Compound; Space group; System; Functional; Remark; Result; measured
Bi₃Se₄; R-3m; substitutional phosphorus on the selenium site (6-fold site), 6.25% P doping; PBE+D3(BJ); -; "lattice constant a 4.268 Å; length of lattice vector c 37.40 Å; mean dopant-site bond length (CN = 6) 2.950 Å; relative change in volume per atom -0.806 %"; -
HfS₂TaTe₂; P2/m; sheet, 1 ML; DFT-LDA; -; electron work function 4.89 eV; -
Co₂NiSi₆; P-3m1; neutral vacant nickel site, 36-atom supercell, referenced to the pure elements; DFT-LDA; -; energy of formation 2.65 eV; -
MgSiO3; C2/m; (100) surface, 5.2 Å film; MACE-MPA-0 (machine-learned potential); -; surface energy σ 0.82 J/m2; -
alpha-quartz GeO₂; -; (0001) surface plane, 7.7 Å thick; PBE+D3(BJ); doubtful: it includes the strain energy of another functional's geometry; surface energy σ 0.86 J/m2; -
AlPO4; I-4; -; DFT (PBEsol); -; atomic volume 15.8 Å^3/atom; AlPO4 (P3221): volume 12.88 Å³/atom (298 K, diffraction)
O₄RuTi; Cmmm; -; DFT (PBEsol); -; net magnetization 0.17 μ_B/atom; -
Cd₂S₂SeZn; P3m1; neutral vacant cadmium site (site 1 of 4), periodic cell with 36 atoms; DFT (PBEsol); doubtful: the moment doesn't fit the electron count, so bands are partly filled on this k-mesh; "total spin moment ms of the cell 1.046 Bohr magnetons; maximum site-projected spin moment 0.111 Bohr magnetons"; -
Al₃InN₄; Cm; (010) surface plane, 6.4 Å thick; MACE-MPA-0 (machine-learned potential); -; surface energy σ 1.66 J/m2; -
CdHgTe₂; P3m1; -; r2SCAN meta-GGA; -; atomic volume 35.4 Å^3/atom; -
B₂Mo; P6₃/mmc; substitutional carbon on the boron site (site 2 of 3), 12.5% C doping; DFT (PBE); -; "lattice constant a 2.958 Å; length of lattice vector c 14.43 Å; mean dopant-site bond length (CN = 3) 1.708 Å; relative change in volume per atom -0.953 %"; -
orthorhombic CuS; -; -; DFT (PBEsol); -; D(E) averaged from about 0.4 eV below to about 0.4 eV above EF 0.334 states/eV per atom; -